Compound & Space group & System & Functional & Remark & Result & experimental value \\
\hline
GeSeSnTe & R3m, rhombohedral & - & PET-OMAD-S (machine-learned potential) & - & volume 26 Å³ per atom & - \\
LaCu2Sn2 & P4/nmm & (100) surface, 6.7 Å film & PET-OMat-S (machine-learned potential) & - & surface energy 0.9 J/m² & - \\
CNNb2 & P-3m1, trigonal & Ta dopant on a Nb site (Ta_Nb), under +2% of biaxial strain in the (0001) plane, 1 in 18 & LDA & - & density of states within about 0.4 eV of the Fermi level 0.424 states/eV per atom & - \\
GePbS3 & P2_1/c, monoclinic & freestanding sheet, 2 layers & LDA & - & electron affinity 4.1 eV & - \\
VSnSe4 & P2/m & - & LDA & - & net moment 0.1 μB per atom & - \\
MgO4Zn3 & Cm, monoclinic & Mn dopant on a Zn site (Mn_Zn) (site 1 of 3), under -2.4% of biaxial strain in the (11-20) plane, 1 in 12 & r²SCAN & - & net spin moment of the cell 5 μB; largest spin moment on one atom 3.931 μB & - \\
Cu3Au-type HfRh3 & - & - & GGA-PBE & - & volume 15 Å³ per atom & volume 14.96 Å³/atom (diffraction) \\
K2SbNbO6 & Pmm2 & neutral O vacancy (site 5 of 5), 40-atom cell, from the pure elements & MACE-MPA-0 (machine-learned potential) & - & defect formation energy 2.5 eV & - \\
C2GeSi3 & Pmm2, orthorhombic & neutral Si antisite on the Ge site (Si_Ge), 24-atom cell & GGA-PBE & - & mean outward shift of the defect site's first shell of neighbours -0.054 Å; largest shift of a host atom 0.123 Å & - \\
AlB2-type TiB2 & P6/mmm & (11-20) surface, 10.6 Å film & GGA-PBEsol & - & density of states within about 0.2 eV of the Fermi level 0.452 states/eV per atom & - \\
AgNiSn2 & P-3m1, trigonal & (10-10) slab, 14.3 Å film & LDA & doubtful: the k-mesh, or the interpolation on it, may be too coarse & density of states within about 0.2 eV of the Fermi level 0.565 states/eV per atom & - \\
Hf2ZrSe6 & C2/m & Bi substituting for Se (next to 3 Hf), 1 in 36 & PBE+D3(BJ) & doubtful: the moment doesn't fit the electron count, so bands are partly filled on this k-mesh & net spin moment of the cell 0.727 μB; largest spin moment on one atom 0.142 μB & - \\
alpha-SnO & P4/nmm & sheet, 2 layers & r2SCAN+rVV10 & - & theoretical smallest direct gap 2.517 eV & bulk SnO (P4/nmm): smallest direct gap 2.27 eV \\
α-O2Pt & P-3m1, trigonal & - & PBE+D3(BJ) & - & hole mass (harmonic mean over directions) 2.704 m_e & - \\
HfZr2TiN2 & Amm2 & - & GGA-PBEsol & without LO-TO splitting & top optical phonon 573 cm⁻¹ & - \\
Al2Ga4N3P3 & Cm, monoclinic & C dopant on a N site (C_N) (site 2 of 3), 16.7% C & LDA & - & density of states within about 0.4 eV of the Fermi level 0.104 states/eV per atom & - \\
Al3C3Zn & R3m, rhombohedral & neutral Zn vacancy (V_Zn), 28-atom cell, from the pure elements & GGA-PBEsol & - & defect formation energy 3.0 eV & - \\
phi-AgIn2 & I4/mcm, tetragonal & (101) slab, 8.9 Å film & GGA-PBE & - & surface energy 0.4 J/m² & - \\
Ge4Se3Sn2Te3 & Cm, monoclinic & - & r²SCAN & doubtful: it includes the strain energy of another functional's geometry & energy of formation -0.1 eV per atom & - \\
rock-salt LuSe & Fm-3m, cubic & - & PBE+D4 & - & theoretical band gap 0.0 eV & - \\
GePt2Si & Pmn2_1, orthorhombic & (100) slab, 5.5 Å film & optB88-vdW & doubtful: it includes the strain energy of another functional's geometry & surface energy 1.4 J/m² & - \\
BiNaS2 & R-3m, rhombohedral & (11-20) slab, 4.0 Å film & GGA-PBEsol & - & theoretical band gap 2.3 eV & BiNaS2 (alloy, Fm-3m): band gap 1.4 eV (nanostructure, optical absorption) \\
CaO8Pt3Sr & R3m, rhombohedral & - & WC & - & energy of formation -1.5 eV per atom & - \\
AlN & - & - & GGA-PBE & - & energy of formation -1.4 eV per atom & formation enthalpy -318.4 kJ/mol (wurtzite, 300 K) \\